First-principles data

AgMnAl<sub>2</sub> (P4/mmm), fixed Al<sub>2</sub>MnCu cell | DFT (PBEsol) | density of states within about 0.2 eV of the Fermi energy 0.527 states/eV per atom | average v<sub>F</sub> 3.369 10⁵ m/s | spin polarization near the Fermi level -61.47 % | maximum site-projected spin moment 1.428 μ_B
CsNaSn2Cl6 (P4/mmm) | PET-OMat-S (machine-learned potential) | ΔH<sub>f</sub> -1.47 eV/atom
ZrNbW2N4 (Pmm2), -0.5% biaxial strain in the (001) plane | DFT (r2SCAN) | lattice constant a 2.938 Å | cell parameter along the b axis 5.630 Å | c 5.131 Å | mass per unit volume 11.89 g/cm^3 | mean NN distance 2.174 Å | shortest center-to-vertex distance in the N coordination polyhedron 2.139 Å
fluorite-type Sn<sub>2</sub>Pt | PBEsol+SOC | density of states within about 0.2 eV of the Fermi energy 0.372 states/eV per atom | average v<sub>F</sub> 8.223 10⁵ m/s
ordered Cd<sub>1.5</sub>Zn<sub>1.5</sub>CTe (Cmm2), (001)-plane biaxial strain: +3.6% | PET-OMAD-S (machine-learned potential) | energy relative to the unstrained structure 16.51 meV/atom | mean biaxial stress (tension positive) 3.553 GPa
ordered Ga<sub>0.75</sub>Al<sub>0.25</sub>P (R3m), (0001)-plane biaxial strain: +1.2% | GFN1-xTB (tight binding) | V/N 22.6 Å^3/atom
AlGaScN<sub>3</sub> (Imm2) | DFT (PBE) (remark: doubtful) | lowest q = 0 optical phonon frequency ν<sub>opt</sub> (minus sign if imaginary) 120.9 cm-1
AlTi<sub>4</sub>N<sub>3</sub> (P6<sub>3</sub>/mmc), +1.5% [0001] uniaxial strain | DFT (PBEsol) | V/N 11.2 Å^3/atom [experiment: unstrained AlTi4N3 (P63/mmc): volume = 11.33 Å³/atom (diffraction)]
GeSi2O6 (C222), +2% biaxial strain in the (100) plane, other dimensions held | PET-OMat-S (machine-learned potential) | energy relative to the unstrained structure 9.264 meV/atom | mean biaxial stress (tension positive) 4.846 GPa
ZnNiMg (Imma) | DFT (PBEsol) | calculated E<sub>g</sub> 0.00 eV
RuNi3Ge2Si2 (Pm), -1% biaxial strain in the (001) plane | MACE-MPA-0 (machine-learned potential) | energy relative to the unstrained structure 1.885 meV/atom | mean biaxial stress (tension positive) -2.296 GPa
ordered K<sub>0.5</sub>Na<sub>0.5</sub>HTe (Pm) | LDA+U | calculated minimum vertical band gap 1.945 eV
PbGe<sub>11</sub> (P3m1) | DFT (PBEsol) | density of states within about 0.4 eV of the Fermi energy 0.131 states/eV per atom
AuLiI<sub>4</sub> (P2<sub>1</sub>/c), (001)-plane biaxial strain: +0.5% | DFT (LDA) | m<sub>e</sub>* 0.52 m_0
LiK<sub>2</sub>Sb (Cmcm) | PET-OMAD-S (machine-learned potential) | ΔH<sub>f</sub> -0.48 eV/atom
Ti<sub>8</sub>CN<sub>3</sub> (C222) | DFT (PBEsol) | lattice constant a 5.842 Å | cell parameter along the b axis 8.796 Å | c 5.845 Å | mass per unit volume 4.832 g/cm^3 | mean NN distance 2.044 Å | shortest center-to-vertex distance in the C coordination polyhedron 2.059 Å
SnHfO<sub>4</sub> (Cmmm), (001)-plane biaxial strain: +1% | PET-OMat-S (machine-learned potential) | V/N 12.9 Å^3/atom
LaZn2 (P6/mmm) | DFT (r2SCAN) | lowest q = 0 optical phonon frequency ν<sub>opt</sub> (minus sign if imaginary) 116.5 cm-1
RbKMg2F6 (P4/mmm) | PBE0@PBE | calculated minimum vertical band gap 10.57 eV
VBiBr<sub>6</sub>, two-dimensional (2D) nanosheet, uniaxial ε = +1% along the shortest lattice translation | WC | ionisation energy 5.81 eV
MoW<sub>2</sub>Ge<sub>3</sub>Si<sub>3</sub> (Cm), (001)-plane biaxial strain: +0.75% | DFT (PBE) | calculated E<sub>g</sub> 0.00 eV
VTiBa<sub>2</sub>S<sub>6</sub> (P-3m1), (0001)-plane biaxial strain: -1% | SevenNet-0 (machine-learned potential) | energy relative to the unstrained structure 1.227 meV/atom | mean biaxial stress (tension positive) -0.869 GPa
stannite HgCu<sub>2</sub>SiTe<sub>4</sub> (I-42m), +0.75% [110] uniaxial strain | MACE-MPA-0 (machine-learned potential) | energy relative to the unstrained structure 0.252 meV/atom | uniaxial tensile stress (negative in compression) 0.376 GPa
CuTlO (Cmcm), fixed CsCuO cell | PBE0 | calculated E<sub>g</sub> 2.41 eV
SiSn (Pm-3m) | SevenNet-l3i5 (machine-learned potential) | V/N 21.4 Å^3/atom
SnRuSr<sub>2</sub>O<sub>6</sub> (I4/m), +0.5% [001] uniaxial strain | DFT (PBEsol) | lattice constant a 5.571 Å | c 8.147 Å | mass per unit volume 6.449 g/cm^3 | mean NN distance 2.108 Å | shortest center-to-vertex distance in the Sn coordination polyhedron 2.047 Å | d<sub>max</sub> from Sn to its first coordination shell 2.083 Å
CrNb<sub>3</sub>Ti<sub>2</sub>N<sub>6</sub> (P3m1) | PET-OMat-S (machine-learned potential) | ΔH<sub>f</sub> -1.13 eV/atom
PtNi<sub>2</sub>Co<sub>2</sub>Si<sub>3</sub> (Pm) | DFT (r2SCAN) (remark: doubtful: it includes the strain energy of another functional's geometry) | ΔH<sub>f</sub> -0.25 eV/atom
RhCoAs (P-62m), P = 2 GPa | DFT (r2SCAN) | density of states within about 0.2 eV of the Fermi energy 0.596 states/eV per atom | spin polarization near the Fermi level -53.80 % | maximum site-projected spin moment 1.495 μ_B
AsNbS<sub>4</sub> (Cm) | r²SCAN+D3(BJ) | mass per unit volume 3.920 g/cm^3 | mean NN distance 2.359 Å | lattice constant a 12.29 Å | cell parameter along the b axis 3.419 Å | c 6.065 Å | conventional-cell β 100.2 deg
Sb<sub>3</sub>InO<sub>4</sub>Se<sub>2</sub> (Amm2) | MACE-MPA-0 (machine-learned potential) (remark: without LO-TO splitting) | highest Γ-point phonon frequency 474 cm-1
Ni<sub>2</sub>PdPtSi<sub>4</sub> (Pm) | DFT (PBEsol) | density of states within about 0.2 eV of the Fermi energy 0.271 states/eV per atom